Computed values

We ran PET-OMAD-S (machine-learned potential) on MoN<sub>2</sub>Ti (space group R-3m, No. 166) (pressurized to 12 GPa) and found that its atomic volume is 9 Å^3/atom.

When A15 Cr<sub>3</sub>Si (-1% (110) biaxial strain) is calculated with PBEsol, the atomic volume is 11 Å^3/atom. In experiments on unstrained Cr3Si (Pm-3n), the volume is 11.81 Å³/atom (diffraction).

We ran r²SCAN on Ag<sub>12</sub>SbSn<sub>3</sub> (space group Pmm2, No. 25) and found that its atomic volume is 19 Å^3/atom.

When C<sub>3</sub>Si<sub>2</sub>Sn (space group P3m1, No. 156) is calculated with PBE, the atomic volume is 13 Å^3/atom.

When ordered Cd<sub>0.2</sub>Zn<sub>0.8</sub>S (space group R3m, No. 160) (+1.2% (0001) biaxial strain) is calculated with PBEsol, the atomic volume is 21 Å^3/atom.

When O<sub>8</sub>Si<sub>3</sub>Zr (space group P3m1, No. 156) is calculated with rigid-ion Morse (force field), the atomic volume is 20 Å^3/atom.

We ran PBE on Na$_{5}$CoSO$_{2}$ (space group P4/mmm, #123) and found that its atomic volume is 19 Å^3/atom. Experiment gives it a volume of 18.92 Å³/atom (diffraction).

When AlAs<sub>2</sub>B<sub>4</sub>N<sub>3</sub> (space group Cm, No. 8) (pressurized to 4 GPa) is calculated with r²SCAN+D3(BJ), the atomic volume is 12 Å^3/atom.

When wurtzite GaP is calculated with r²SCAN, the atomic volume is 20 Å^3/atom. As measured, GaP (F-43m) has a volume of 20.24 Å³/atom (diffraction).

When NaNbO3 (space group Pm-3m) is calculated with MACE-MPA-0+D3(BJ) (machine-learned potential), the atomic volume is 13 Å^3/atom. In experiments on it, the volume is 12.24 Å³/atom (diffraction).

We ran PBEsol on CuN<sub>2</sub>NaTi (space group P-4m2, No. 115) and found that its atomic volume is 14 Å^3/atom.

When Co<sub>2</sub>Hf (space group Fd-3m, No. 227) (pressurized to 12 GPa) is calculated with PET-OMAD-S (machine-learned potential), the atomic volume is 12 Å^3/atom. In the lab, Co2Hf (Fd-3m) at ambient pressure shows a volume of 13.68 Å³/atom (diffraction).

We ran PET-OMat-S (machine-learned potential) on YScInN3 (space group Imm2) and found that its atomic volume is 13 Å^3/atom.

When the lithium copper nickel oxide LiCuNiO2 (space group Pnma) is calculated with PBE+U, the atomic volume is 10 Å^3/atom.

When TiReS$_{4}$ (space group P$\bar{6}$m2, #187) is calculated with vdW-DF, the atomic volume is 20 Å^3/atom.

When Mg2CdZnO4 (space group P4/mmm) (-1.5% biaxial strain in the (001) plane) is calculated with SevenNet-l3i5 (machine-learned potential), the atomic volume is 11 Å^3/atom.

We ran PET-MAD-S 1.6 (machine-learned potential) on PbZnSe2 (space group P3m1) (remark: doubtful: it relaxed to a cell whose proportions differ from the given one's by over 8%) and found that its atomic volume is 27 Å^3/atom.

When BiO<sub>4</sub>Sb (space group Cmmm, No. 65) (+1.6% [001] uniaxial strain) is calculated with PBE, the atomic volume is 15 Å^3/atom. In experiments on unstrained BiO4Sb (C2/c), the volume is 12.86 Å³/atom (293 K, diffraction).

We ran PBE on VTaC2 (space group R-3m) and found that its atomic volume is 10 Å^3/atom.

When Si<sub>10</sub>VW<sub>4</sub> (space group I4/mmm, No. 139) (pressurized to 2 GPa) is calculated with PBE, the atomic volume is 13 Å^3/atom.

We ran r²SCAN on Sc2CO (space group R-3m) (+1.6% biaxial strain in the (0001) plane) and found that its atomic volume is 12 Å^3/atom.

When IrNiGe2 (space group Pmn21) (+3% biaxial strain in the (001) plane) is calculated with PBE, the atomic volume is 15 Å^3/atom.

When HfO<sub>6</sub>Pb<sub>2</sub>Ru (space group P4/mmm, No. 123) is calculated with PBEsol, the atomic volume is 13 Å^3/atom.

We ran SevenNet-0 (machine-learned potential) on Ba<sub>2</sub>O<sub>6</sub>RuTa (space group P4/mmm, No. 123) (+3.6% (001) biaxial strain) and found that its atomic volume is 15 Å^3/atom.

When Ti4Nb3Al9 (space group P4/mmm) (-1% biaxial strain in the (001) plane) is calculated with revTPSS, the atomic volume is 16 Å^3/atom.

We ran PET-OMat-S (machine-learned potential) on As<sub>2</sub>In<sub>7</sub>P<sub>5</sub> (space group Imm2, No. 44) (29% unlike-species pairs, Imm2 ordering) and found that its atomic volume is 27 Å^3/atom.

We ran LDA on ZrTiO4 (space group P21) (-1.5% uniaxial strain along [010]) and found that its atomic volume is 10 Å^3/atom.

When TeMo3O12 (space group Pm) is calculated with rev-vdW-DF2, the atomic volume is 13 Å^3/atom.

When CdMg<sub>3</sub>O<sub>8</sub>Zn<sub>4</sub> (space group Pm, No. 6) is calculated with PET-OMAD-S+D3(BJ) (machine-learned potential), the atomic volume is 12 Å^3/atom.

We ran PBE on Li<sub>2</sub>OSeZn (space group P4/mmm, No. 123) (-1.2% [100] uniaxial strain) and found that its atomic volume is 13 Å^3/atom.

We ran MACE-MPA-0 (machine-learned potential) on CNRuTi (space group P6<sub>3</sub>mc, No. 186) and found that its atomic volume is 10 Å^3/atom.

We ran PBE+D3(BJ) on Al<sub>4</sub>SSe<sub>2</sub>Te (space group P3m1, No. 156) and found that its atomic volume is 25 Å^3/atom.